Computed values

PtS2 (space group P2/m) by vdW-DF-cx -> volume per atom 20.2 A^3/atom; vs measured: PtS2 (P-3m1): volume 18.26 Å³/atom (diffraction)
TlNbI3Br2Cl (space group P1) by r²SCAN+rVV10 -> volume per atom 35.7 A^3/atom
Li2CaO (space group P3m1), without spin polarization by DFT-r2SCAN -> volume per atom 19.0 A^3/atom
TaPt2 (space group Immm) by DFT-r2SCAN -> volume per atom 15.8 A^3/atom; vs measured: TaPt2 (Cmcm): volume 15.90 Å³/atom (diffraction)
Sc2Nb2AlC3 (space group P6_3/mmc) by DFT-PBEsol -> volume per atom 13.7 A^3/atom
CsAl3Si (space group Pnma) by DFT-r2SCAN -> volume per atom 29.4 A^3/atom
AuHgCd (space group P3m1) by r²SCAN+rVV10 -> volume per atom 20.4 A^3/atom
SmWO3N (space group P-1) by DFT-r2SCAN -> volume per atom 13.2 A^3/atom